Calculated properties

* GdYPt2Sb2 [R3m]: HSE06 maximum local spin moment 6.901 μ_B
* V2MnB2 [Pnnm]: PBE maximum local spin moment 0.000 μ_B
* MgMnBr4, freestanding sheet: PBEsol maximum local spin moment 4.392 μ_B
* Cr2OSe [P-4m2], spins alternating (110) planes: LDA maximum local spin moment 2.189 μ_B, energy referenced to the state obtained from a ferromagnetic (FM) initial guess -198.3 meV per Cr atom
* Cd2CoReO6 [P21/c]: PBE+U maximum local spin moment 2.690 μ_B
* CrGaBr6, sheet: PBEsol maximum local spin moment 2.699 μ_B
* Sr2GeMnO6 [P-3m1], on the lattice of Sr2PbMnO6: PBE maximum local spin moment 2.960 μ_B
* VSeTe, freestanding sheet: r2SCAN+rVV10 maximum local spin moment 1.241 μ_B
* CaMnN2 [P63/mmc], spins alternating (10-10) planes: rSCAN maximum local spin moment 2.893 μ_B
* guyanaite (HCrO2) [Pmn21]: r2SCAN+rVV10 (remark: not the ground state) maximum local spin moment 2.920 μ_B
* Mn2Ag2F7 [Imma]: r2SCAN maximum local spin moment 4.450 μ_B
* cesium manganese chloride [R-3m], +1.5% uniaxial strain along [1-100]: PBE (remark: not the ground state) maximum local spin moment 4.825 μ_B
* BiMnCo2O6 [Cmcm]: r2SCAN maximum local spin moment 2.670 μ_B
* Nb2TiVO8 [Cm], +0.75% uniaxial strain along [010]: PBEsol maximum local spin moment 1.620 μ_B, total energy per atom referenced to zero strain 0.663 meV atom⁻¹, stress along the uniaxial loading direction (positive for tension) 1.598 GPa
* NaCrTeS4 [P2/m], -3% uniaxial strain along [010]: PBE maximum local spin moment 2.837 μ_B, total energy per atom referenced to zero strain 6.351 meV atom⁻¹, stress along the uniaxial loading direction (positive for tension) -2.813 GPa
* Li2IrO3 [C2/m]: HSE06@PBE maximum local spin moment 0.551 μ_B; vs experiment: Li2IrO3 (Fddd): ordered moment 0.47 μB (for Ir, for a moment that rotates on an ellipse, at 5.6 K, by neutron diffraction, on a powder)
* Fe2CoAs3 [Pm]: PBE maximum local spin moment 0.990 μ_B
* vanadium(III) oxychloride [P2/c]: rev-vdW-DF2 maximum local spin moment 1.443 μ_B; vs experiment: ordered moment 1.3 μB (monoclinic low-temperature phase, P112/n, for V, 2 K, neutron powder diffraction)
* MnSiO4 [Cmmm], +0.5% biaxial strain in the (001) plane: PBE maximum local spin moment 2.560 μ_B, total energy per atom referenced to zero strain 0.461 meV atom⁻¹, average in-plane stress (σxx + σyy)/2 (tensile > 0) 2.137 GPa
* Co2ZrO4 [P41]: PBE+U maximum local spin moment 2.700 μ_B
* SrEuTi2O6 [I-42m]: HSE06 maximum local spin moment 6.680 μ_B
* PtNi3 [R-3m], spins alternating (11-20) planes: PBEsol maximum local spin moment 0.147 μ_B, ΔE relative to the ferromagnetic (FM) start 49.69 meV per Ni atom
* Mg3NiAs2O9 [C2/m]: r2SCAN maximum local spin moment 1.730 μ_B
* α′-NaV2O5: r2SCAN maximum local spin moment 0.392 μ_B